With RPBE, we obtain for CrTiNbN3 (space group P-3m1) (+3.6% uniaxial strain along [0001], other dimensions held) a calculated band gap of 0.00 eV. Calculations on Mg2GeSiO6 (space group R3, rhombohedral) with RPBE yield a hole mass (harmonic mean over directions) of 2.235 m_e. Calculations on double perovskite MoFeBa2O6 with DFT-r2SCAN yield a formation energy of -2.58 eV per atom. Calculations on the tungsten chromium oxide WCrO4 (space group P-421m, tetragonal) (+1.5% equibiaxial strain in (110)) with DFT-r2SCAN yield a magnetic moment of 0.00 μB per atom. Calculations on the gallium arsenide GaAs (space group P63/mmc, hexagonal) with DFT-PBE yield a formation energy of 0.00 eV per atom. In the lab, GaAs (F-43m) shows a formation enthalpy of -17.7 kcal/mol (298 K). With DFT-PBE, we obtain for auricupride (Cu3Au) (-1.6% equibiaxial strain in (001)) a density of states within about 0.2 eV of the Fermi level of 0.289 states/eV per atom, an energy relative to the unstrained cell of 2.875 meV/atom and a mean in-plane stress, positive in tension of -2.445 GPa. Calculations on a freestanding sheet of BiSbTe3 (in-plane εxx = εyy = +1.5%) with DFT-PBEsol yield an electron effective mass of 0.09 electron masses. With DFT-PBEsol, we obtain for the nickel silicide Ni3Si (space group Pm-3m, cubic) (+3.6% equibiaxial strain in (111)) (remark: doubtful) a density of states within about 0.2 eV of the Fermi level of 0.481 states/eV per atom. Calculations on MgZnO2 (space group Ima2) (+2.25% uniaxial strain along [010], other dimensions held) with vdW-DF-C09 yield a calculated smallest direct gap of 1.735 eV. Experimentally, MgZnO2 (alloy, P63mc) has a band gap of 4.5 eV (film). Calculations on the calcium palladium phosphide CaPd2P2 (space group I4/mmm, tetragonal) with DFT-r2SCAN yield a density of states within about 0.2 eV of the Fermi level of 0.355 states/eV per atom. With GLLB-SC, we obtain for a sheet of Bi4S3Te3 (+2.4% biaxial strain in its plane) (remark: doubtful) a hole mass (harmonic mean over directions) of 0.314 m_e. Calculations on ScTaO4 (space group P2/c) (on the lattice of DyTaO4) with DFT-PBEsol yield a mean distance to the nearest neighbour of 1.987 Å and a mean distance from the Sc site to its 8 nearest neighbours of 2.408 Å. Calculations on Sc3InN4 (space group R-3m) with PET-OMat-S (machine-learned potential) yield a shear modulus (Hill average) of 118.0 GPa, a Young's modulus (Hill average) of 291.6 GPa, an elastic constant C11 of 369.1 GPa, an elastic constant C12 of 101.2 GPa, an elastic constant C13 of 89.10 GPa and an elastic constant C33 of 360.4 GPa. With MACE-MPA-0 (machine-learned potential), we obtain for elpasolite K2LiScF6 (space group Fm-3m) (at 6 GPa) a longitudinal speed of sound in a polycrystal of 6.005 km/s, a transverse speed of sound in a polycrystal of 3.374 km/s and an elastic Debye temperature of 478.9 K. With PBE+U, we obtain for Gd3Al2Sb3P6 (space group I-43m) a volume of 26.5 Å³ per atom. With HSE06@PBE, we obtain for Ba2HfZrO6 (space group Fm-3m) (-3% biaxial strain in the (001) plane) a calculated band gap of 5.15 eV.